InGaAl2Sb4 in Cm, (010) surface, 8.8 Å film
functional: DFT (LDA)
theoretical minimum vertical band gap: 1.026 eV

α-cristobalite silicon(IV) oxide(001) surface in P4₃2₁2, no. 96, t_film = 7.0 Å
functional: HSE06@PBE
theoretical minimum vertical band gap: 5.499 eV
lab value: bulk SiO2 (P42/mnm): optical gap = 8.75 eV (single crystal, 290 K, optical absorption threshold)

WSSe in R3m, sheet, 3 layers
functional: r2SCAN+rVV10
theoretical minimum vertical band gap: 0.847 eV
lab value: WSSe (alloy, P63/mmc): optical gap = 1.77 eV (1 layer, micro-photoluminescence peak)

CsGaS2-mC16 in C2/c
functional: rSCAN
theoretical minimum vertical band gap: 3.478 eV

NaKCl₂(112̄0) surface in R3̄m, no. 166, t_film = 6.4 Å
functional: DFT (PBE)
theoretical minimum vertical band gap: 4.093 eV

CuPt-ordered InGaSb₂(112̄0) surface, t_film = 4.5 Å
functional: DFT (PBEsol)
theoretical minimum vertical band gap: 1.297 eV
lab value: bulk Ga0.5In0.5Sb (alloy, F-43m): band gap = 0.43 eV

Ba₂LaSbO₆(010) surface in C2/m, no. 12, t_film = 6.1 Å
functional: PBE0@PBE
theoretical minimum vertical band gap: 4.241 eV

ilmenite-type magnesium metastannate(112̄0) surface in R3̄, no. 148, t_film = 10.6 Å
functional: hybrid DFT (HSE06)
theoretical minimum vertical band gap: 2.871 eV

vacancy-ordered double perovskite cesium hexachlorostannate(IV), (110) face, t_film = 11.0 Å
functional: HSE06@PBE
theoretical minimum vertical band gap: 4.068 eV
lab value: bulk Cs2SnCl6 (vacancy-ordered double perovskite, Fm-3m): band gap = 3.9 eV

chalcopyrite copper aluminium disulphide(110) surface, t_film = 5.6 Å
functional: DFT (PBE)
theoretical minimum vertical band gap: 1.378 eV
lab value: bulk CuAlS2 (chalcopyrite, I-42d): band gap = 3.5 eV (direct)

2H-aluminum monophosphide(112̄0) surface, t_film = 13.5 Å
functional: DFT (PBEsol)
theoretical minimum vertical band gap: 1.813 eV
lab value: bulk AlP (F-43m): smallest direct gap = 3.62 eV (experimental value from Madelung's handbook)

MgGeO3 in C2/m, (001) surface, 17.2 Å film
functional: DFT (PBE)
theoretical minimum vertical band gap: 1.432 eV
lab value: bulk MgGeO3 (Pbca): optical gap = 5.68 eV (polycrystal, 295 K, diffuse reflectance)

Zn3SSe2 in P3m1, (11-20) surface, 6.0 Å film
functional: HSE06@PBE
theoretical minimum vertical band gap: 3.052 eV

anatase titanium(IV) oxide(100) surface, t_film = 3.8 Å
functional: HSEsol
theoretical minimum vertical band gap: 4.668 eV
lab value: bulk TiO2 (anatase, I41/amd): smallest direct gap = 3.5 eV

CdZnAsI(112̄0) surface in R3m, no. 160, t_film = 6.6 Å
functional: DFT (PBEsol)
theoretical minimum vertical band gap: 1.591 eV

Li₂ClBr(110) surface in P4/mmm, no. 123, t_film = 21.4 Å
functional: DFT (PBEsol)
theoretical minimum vertical band gap: 5.340 eV

GaAl₂P₂As(010) surface in Imm2, no. 44, t_film = 5.9 Å
functional: HSE06@PBE
theoretical minimum vertical band gap: 1.483 eV

Ruddlesden–Popper KLaTiO₄(100) surface, t_film = 5.7 Å
functional: hybrid DFT (HSE06)
theoretical minimum vertical band gap: 4.047 eV
lab value: bulk KLaTiO4 (P4/nmm): band gap = 4.09 eV (powder)

MgZnO₂(010) surface in Pmmn, no. 59, t_film = 6.4 Å
functional: HSE06@PBE
theoretical minimum vertical band gap: 4.012 eV
lab value: MgZnO2 (alloy, P63mc): band gap = 4.5 eV (film)

SnGeSSe in Pm, sheet, 2 layers
functional: rev-vdW-DF2
theoretical minimum vertical band gap: 1.063 eV

SnBiSbTe₄ in R3̄m, no. 166
functional: hybrid DFT (HSE06)
theoretical minimum vertical band gap: 0.640 eV

monoclinic KO₃Cl(010) surface, t_film = 5.6 Å
functional: PBE0@PBE
theoretical minimum vertical band gap: 7.757 eV
lab value: bulk KO3Cl (P21/m): band gap = 8.0 eV (reflection and photoemission yield spectra)

marcasite-type osmium diphosphide(010) surface in Pnnm, no. 58, t_film = 14.7 Å
functional: hybrid DFT (HSE06)
theoretical minimum vertical band gap: 1.323 eV

In₃Ga₂P₃As₂(010) surface in Imm2, no. 44, t_film = 4.0 Å
functional: PBE0
theoretical minimum vertical band gap: 2.852 eV

B₂AlAsSb₂ in P3m1, no. 156
functional: HSE06+D3(BJ)
theoretical minimum vertical band gap: 2.033 eV

In₂SeS in P3m1, no. 156, nanosheet, 3-layer slab
functional: PBE+D3(BJ)
theoretical minimum vertical band gap: 0.984 eV

hafnium zirconate(010) surface in Pmmn, no. 59, t_film = 3.6 Å
functional: DFT (PBE)
theoretical minimum vertical band gap: 3.813 eV

Ge₃Si in P3m1, no. 156
functional: hybrid DFT (HSE06)
theoretical minimum vertical band gap: 0.660 eV

Ba₂PdO₃ in Immm, no. 71
functional: r2SCAN+rVV10
theoretical minimum vertical band gap: 0.678 eV

CdHgTe₂(112̄0) surface in P3m1, no. 156, t_film = 9.4 Å
functional: PW91
theoretical minimum vertical band gap: 1.271 eV

LiNbO2 in P63/mmc, (11-20) surface, 7.2 Å film
functional: hybrid DFT (HSE06)
theoretical minimum vertical band gap: 1.007 eV

InGaSe₂ in R3m, no. 160, nanosheet, 3-layer slab
functional: DFT (r2SCAN)
theoretical minimum vertical band gap: 1.086 eV